Computed values

When a calcium atom occupying an yttrium lattice site (Ca$_{\mathrm{Y}}$) in cubic Laves phase YCo$_{2}$ in Fd$\bar{3}$m, No. 227 (1 out of 8) is calculated with PBEsol, the electronic DOS in a window of about ±0.4 eV centered on the Fermi energy is 1.239 states/eV per atom, the spin polarization near E$_{F}$ is -48.24 %, the net spin magnetization integrated over the cell is 14.54 μB and the largest local spin magnetic moment μ$_{spin}$ is 1.104 μB. When a (11$\bar{2}$0)-oriented CoPdNi$_{2}$ surface in P3m1, No. 156 (film 7.7 angstroms in thickness) is calculated with HISS (remark: doubtful: it includes the strain energy of another functional's geometry), the γ$_{surf}$ is 1.22 J/m2. We ran r2SCAN+SOC on the (110) surface of Sc2IrPt in P4/mmm (6.8 Å film) (remark: doubtful) and found that its electronic DOS in a window of about ±0.2 eV centered on the Fermi energy is 0.603 states/eV per atom. When a (0001)-oriented cerous bromide surface in P6$_{3}$/m, No. 176 (film 12.9 angstroms in thickness) is calculated with HSE06 (remark: doubtful: the cells may be in different spin or electronic states, so their differences needn't come from the stated change), the calculated E$_{gap}$ is 4.18 eV. As measured, CeBr3 (P63/m) has an optical gap of 3.6 eV (film, lowest absorption peak). We ran vdW-DF on YGaN$_{2}$ in P3$_{1}$21, No. 152 and found that its electron effective mass is 0.50 m0. When a (100)-oriented Hf$_{2}$Te surface in C2/m, No. 12 (film 15.1 angstroms in thickness) is calculated with HSE06 (remark: doubtful: it includes the strain energy of another functional's geometry), the γ$_{surf}$ is 0.88 J/m2. When a free-standing 2D crystal of TaPtSe$_{3}$Te in Cm, No. 8 (1 monolayer) is calculated with r2SCAN+SOC (remark: doubtful), the work function is 4.33 eV. When a sulfur atom occupying a selenium lattice site (S$_{\mathrm{Se}}$) (site 2 of 3) in HgZn$_{2}$Se$_{3}$ in Cc, No. 9 (1 out of 18) is calculated with r2SCAN+SOC (remark: doubtful: it includes the strain energy of another functional's geometry), the energy of substitution is -0.14 eV. We ran HSE06 on ScBiS2 in C2/c and found that its electronic DOS in a window of about ±0.4 eV centered on the Fermi energy is 0.108 states/eV per atom. We ran PBEsol on a (110)-oriented film of PtCuAl (around 8 Å in thickness) and found that its lattice parameter a is 4.098 angstrom, its unit cell dimension b is 5.796 angstrom, its mean nearest-neighbor separation is 2.457 angstrom and its distance between the outermost atomic planes is 6.202 angstrom. When the neutral gold vacancy (V$_{\mathrm{Au}}$) (13-fold site) in Au$_{4}$CuGa$_{2}$ in Pbam, No. 55 (28-atom cell, μ$_{i}$ = μ$_{i}$(pure element)) is calculated with vdW-DF-cx (remark: doubtful: it includes the strain energy of another functional's geometry), the defect formation energy is 0.90 eV. When the (100) surface of HfZrCN in I-4m2 (4.6 Å film) is calculated with LDA (remark: doubtful), the electronic DOS in a window of about ±0.2 eV centered on the Fermi energy is 0.319 states/eV per atom.